| crystal | symmetry | system | method | remark | result | experiment |
|---|---|---|---|---|---|---|
| Cl4CsLa | R-3m | external pressure of 4.5 GPa | DFT (PBEsol) | - | relative volume change -12.49 % | - |
| ordered ZnSn0.5Si0.5O3 | R3 | ε_biax = -1.2% in the (0001) plane | r2SCAN meta-GGA | doubtful | harmonic mean of the directional hole effective masses 1.917 m₀ | - |
| N2OZr2 | P1 | - | DFT (PBE) | - | a-axis length 5.487 Å; b 5.542 Å; unit cell dimension c 10.26 Å; density 5.783 g/cm^3; average nearest-neighbor distance ⟨d_NN⟩ 2.089 Å; d_min(Zr–first shell) 2.045 Å | - |
| Co2Fe3Pt | P-3m1 | - | PET-OMat-S (machine-learned potential) | - | C11 272.3 GPa; C12 129.7 GPa; C13 96.18 GPa; C33 313.8 GPa; C44 28.54 GPa | - |
| LaPb3 | Pm-3m | on the lattice of LaSn3 | AM05 | doubtful | ⟨v_F⟩ 5.815 10⁵ m/s | - |
| Pb3SnSeTe3 | P4/mmm | - | DFT (PBE) | - | E_form -0.41 eV/atom | - |
| ordered Ba0.5Ca0.5ZrO3 | Amm2 | - | DFT (PBE) | doubtful | harmonic mean of the directional hole effective masses 1.855 m₀ | - |
| GeSb2Se2Te2 | - | two-dimensional crystal | r2SCAN+rVV10 | doubtful | EA 5.62 eV | - |
| GeO2 | I-4m2 | - | RPBE | - | computed minimum direct energy gap 3.535 eV | GeO2 (rutile, P42/mnm): band gap 4.68 eV (10 K, optical absorption) |
| GaInO4Zn | R3m | uniaxial strain ∥ [11-20]: +1% | r2SCAN meta-GGA | - | harmonic mean of the directional hole effective masses 1.169 m₀ | - |
| CuF8Na4Pd | P-1 | - | r2SCAN meta-GGA | - | net spin moment 0.07 μ_B/atom | - |
| MgCdW2O8 | P2 | on the lattice of MgZnW2O8 | DFT (PBE) | doubtful | harmonic mean of the directional hole effective masses 1.626 m₀ | - |
| Mg2O6SiZr | R3 | - | MACE-MPA-0 (machine-learned potential) | without LO-TO splitting | ω_max(Γ) 684 cm^-1 | - |
| AlIn2N3 | Immm | in the unit cell of Sc2AlN3 | r2SCAN meta-GGA | - | bulk modulus 284 GPa | - |
| SSeSn | P63mc | ε_biax = -0.75% in the (0001) plane | PBE+D3 | - | V/N 25.0 Å^3/atom | - |
| AlCdInO4 | R3m | external pressure of 6 GPa | MACE-MPA-0+D3(BJ) (machine-learned potential) | - | V/N 12.0 Å^3/atom | - |